At the SevenNet-0 (machine-learned potential) level, Bi$_\text{Ge}$ (site 3 of 3) in SnSi$_{6}$Ge$_{7}$ (space group R3) (1 in 21) shows a substitution energy E$_{sub}$ of 1.1 eV.
According to PBEsol, Si5C3 (space group P-43m) has a mixing energy relative to C and Si in the Fd$\bar{3}$m structure of 155.8 meV/atom.
At the vdW-DF2 level, WMoS$_{3}$Te (space group Pmn2$_{1}$) (remark: doubtful: it includes the strain energy of another functional's geometry) shows an enthalpy of formation of -0.5 eV atom⁻¹.
According to PBE, Ti$_{2}$SiGe (space group Pmmm) has a DOS within ~0.4 eV of E$_{F}$ of 0.658 states/eV per atom.
At the LDA level, B$_\text{Ge}$ in rutile germanium dioxide (1 in 8) shows a substitution energy E$_{sub}$ of 2.2 eV.
At the EAM (force field) level, neutral V$_\text{Ta}$ in tantalum (space group Im$\bar{3}$m) (32-atom cell, from the pure elements) shows a defect formation enthalpy ΔH$_{f}$ of 2.5 eV. When Ta (Im-3m) is measured, the vacancy formation energy is 2.9 eV (by positron annihilation).
According to PW91, the (001) surface of rutile TiO2 (space group P42/mnm) (7.4 Å film) has a calculated band gap of 1.5 eV. In experiments on bulk TiO2 (rutile, P42/mnm), the band gap is 3.0 eV.
At the PBEsol level, the (010) surface of IrCo5 (space group Cmmm) (10.5 Å film) shows a mean nearest-neighbour (NN) spacing of 2.452 angstrom, a slab thickness between the outermost nuclei of 8.749 angstrom and a smallest interatomic separation of 2.410 angstrom.
At the PBE level, Sb$_\text{Te}$ (site 1 of 2) in Pb$_{5}$SSe$_{2}$Te$_{2}$ (space group Cm) (1 in 6) (remark: doubtful: it includes the strain energy of another functional's geometry) shows a substitution energy E$_{sub}$ of 1.5 eV.
At the MACE-MPA-0 (machine-learned potential) level, Ba4SnPbO8 (space group P2/m) shows a Voigt–Reuss–Hill shear modulus of 33.86 GPa, a VRH-averaged elastic modulus E of 88.85 GPa, a frequency of the highest optical mode at Γ in the computed cell of 521.7 cm-1, a ΔE$_{mix}$ vs. Pbam Ba$_{2}$PbO$_{4}$ and Pbam Ba$_{2}$SnO$_{4}$ of 1.186 meV/atom, an isotropic Poisson ratio (VRH) of 0.312 and a longitudinal wave velocity of the polycrystalline aggregate of 4.347 km/s.
According to revPBE, Ag$_\text{Zn}$ (site 3 of 4) in MgZn$_{7}$O$_{8}$ (space group Amm2) (1 in 14) has a calculated width of the largest electronic gap close to E$_{F}$ of 0.768 eV and a calculated energy of the lowest unoccupied state relative to the highest occupied state of 0.000 eV.
According to LAK, neutral V$_\text{N}$ (next to 1 Ge and 2 Si) in GeSi$_{5}$N$_{8}$ (space group I$\bar{4}$) (28-atom cell) has a net spin magnetization integrated over the cell of 1 Bohr magnetons and a maximum site-projected spin moment of 0.186 Bohr magnetons.
At the r2SCAN+rVV10 level, a neutral Sc interstitial in SrSc2ZrO6 (space group Pmc21) (40-atom cell) shows a calculated width of the largest electronic gap close to E$_{F}$ of 3.670 eV and a calculated energy of the lowest unoccupied state relative to the highest occupied state of 0.331 eV.
According to rev-vdW-DF2, a sheet of HfSnS2Se2 (space group Pm) (3 layers) (remark: doubtful) has a workfunction of 6.1 eV.
According to r2SCAN, a (001)-oriented ZrTiSi$_{4}$ surface (space group C2/m) (7.2 Å film) has a γ$_{surf}$ of 1.6 J m⁻².
According to r2SCAN, P$_\text{C}$ (site 1 of 3) in Ge$_{2}$Si$_{3}$C$_{3}$Sn$_{2}$ (space group P3m1) (1 in 9) has a DOS within ~0.4 eV of E$_{F}$ of 0.109 states/eV per atom.